First-principles data

| Formula | Space group | System | Method | Remark | Result | expt. |
|---|---|---|---|---|---|---|
| Ag₂AlGaS₄ | I4̄ | - | DFT-LDA | - | CBM effective mass 0.17 mₑ | - |
| CuTlSe2 | I-42d | - | PBE+D3(BJ) | - | volume per atom 25.8 Å³/atom | volume 24.81 Å³/atom (diffraction) |
| PbSnO₂ | P4mm | +2.4% equibiaxial strain in (001) | rev-vdW-DF2 | without LO-TO splitting | ω_max(Γ) 386 cm^-1 | - |
| In₅PAs₄ | I4̄ | - | SevenNet-0 (machine-learned potential) | - | bulk modulus K 44 GPa | - |
| HfW₃N₄ | Cmmm | - | GGA-PBEsol | - | DOS near EF (about ±0.2 eV) 0.475 states/eV per atom | - |
| B2 CoFe | - | - | GGA-PBEsol | - | volume per atom 11.1 Å³/atom | volume 11.66 Å³/atom (diffraction) |
| SnPb₃S₄ | Cmmm | - | CHGNet 0.3.0 (machine-learned potential) | - | lowest q = 0 optical phonon frequency ν_opt (minus sign if imaginary) 25.82 cm^-1 | - |
| PtO2 | - | sheet, -0.8% biaxial strain in its plane | PW91 | without LO-TO splitting | ω_max(Γ) 575 cm^-1 | - |
| CrTi₂ZrN₄ | P2/m | - | GGA-PBE | - | DOS near EF (about ±0.2 eV) 0.484 states/eV per atom; spin polarization near EF 3.44 %; highest spin moment of any atom 1.808 Bohr magnetons | - |
| Ga₂AlP₂Sb | P3m1 | - | PET-OMat-S (machine-learned potential) | - | elastic constant C44 32.22 GPa | - |
| Cd₆S₃Se₂Te | P3m1 | - | GGA-PBE | - | cell parameter a 4.324 Å; length of lattice vector c 21.24 Å; mass density 5.099 g/cm^3; mean nearest-neighbour (NN) spacing 2.615 Å; min. Se–1NN distance 2.658 Å; first-shell Se bond distance (max.) 2.687 Å | - |
| NaCl-type strontium telluride | - | - | r²SCAN | - | Hill shear modulus 22.40 GPa; Young's modulus E in the Hill approximation 55.36 GPa; elastic constant C11 82.38 GPa; elastic constant C12 11.19 GPa; elastic constant C44 16.28 GPa | - |
| 2H-molybdenum(IV) sulfide | - | at 0.5 GPa | LDA (VWN) | - | calculated Eg 0.76 eV | - |
| TiMo₂NiSi₄ | Pm | - | SevenNet-0 (machine-learned potential) | doubtful: it relaxed to a cell whose proportions differ from the given one's by over 8%; without LO-TO splitting | ω_max(Γ) 414 cm^-1 | - |
| B1 germanium carbide | - | +3% equibiaxial strain in (001) | PET-OMat-S (machine-learned potential) | - | lowest q = 0 optical phonon frequency ν_opt (minus sign if imaginary) -197.1 cm^-1 | - |
| VFe3N | Pm-3m | - | GGA-PBEsol | doubtful | mass density 7.584 g/cm^3; mean nearest-neighbour (NN) spacing 2.007 Å; cell parameter a 3.706 Å; mean V-site bond distance (CN = 12) 2.621 Å | - |
| HfTi₄Se₁₀ | P3̄m1 | - | DFT-LDA | - | DOS near EF (about ±0.4 eV) 0.308 states/eV per atom | - |
| NiCu₂ | I4/mmm | +0.8% equibiaxial strain in (001) | GGA-PBE | - | volume per atom 11.6 Å³/atom | - |
| MgGa₂GeN₄ | Pmm2 | (001) plane strained biaxially by +2%, remaining dimensions unchanged | GGA-PBEsol | without LO-TO splitting | ω_max(Γ) 722 cm^-1 | - |
| Ba2AlNbO6 | Fm-3m | - | r2SCAN+rVV10 | - | heat of formation -3.31 eV/atom | - |
| SnSi₄Ge₅ | Cm | +1.5% [001] uniaxial strain | SevenNet-l3i5 (machine-learned potential) | - | volume per atom 23.3 Å³/atom | - |
| niobium arsenide | I4₁md | +1.2% [001] uniaxial strain | SevenNet-l3i5 (machine-learned potential) | without LO-TO splitting | ω_max(Γ) 243 cm^-1 | NbAs (I41md): highest zone-centre phonon 268 cm⁻¹ (at room temperature, by Raman spectroscopy, on a single crystal) |
| GeSiO₄ | P6₃ | -1% equibiaxial strain in (0001) | GGA-PBE | - | strain energy 1.009 meV/atom; avg. in-plane stress (+ = tension) -0.742 GPa | - |
| digallium triselenide | P6₁22 | at 4.5 GPa | GGA-PBEsol | - | cell parameter a 6.503 Å; length of lattice vector c 18.15 Å; mass density 5.641 g/cm^3; mean nearest-neighbour (NN) spacing 2.360 Å; min. Se–1NN distance 2.337 Å; first-shell Se bond distance (max.) 2.467 Å | - |
| silver indium tungstate | P2 | - | GGA-PBEsol | doubtful | directional harmonic mean hole mass ⟨1/mh*⟩⁻¹ 2.199 mₑ | - |
| BaSrCaMgSi2O8 | P3m1 | - | MACE-MPA-0 (machine-learned potential) | - | volume per atom 13.2 Å³/atom | - |
| BaNi₂As₂ | C2/m | - | GGA-PBEsol | - | volume per atom 19.3 Å³/atom | - |
| WO3 | P4/nmm | -0.75% biaxial strain in the (001) plane | GGA-PBEsol | without LO-TO splitting | ω_max(Γ) 1062 cm^-1 | - |
| lithium hafnate | C2/m | +3% equibiaxial strain in (001) | DFT-LDA | - | first-shell O bond distance (max.) 2.165 Å; strain perpendicular to the (001) plane -0.971 % | - |
| cadmium(II) sulfide | P6₃mc | - | WC | - | calculated Eg 1.00 eV | CdS (wurtzite, zincblende): band gap 2.42 eV (300 K, direct) |
| Ag₁₁CuSn₄ | Pmm2 | - | revTPSS | - | calculated Eg 0.00 eV | - |
| Sc₂AlN₃ | P3̄m1 | +1.6% strain along [0001], no Poisson relaxation | GGA-PBEsol | - | lowest q = 0 optical phonon frequency ν_opt (minus sign if imaginary) 175.8 cm^-1 | - |